C7H6ClFN2S (P-1): calculated and measured properties

Volume
- calculated, r²SCAN+rVV10: 11.31 Å³/atom
- lab: 11.74 Å³/atom (100 K, diffraction)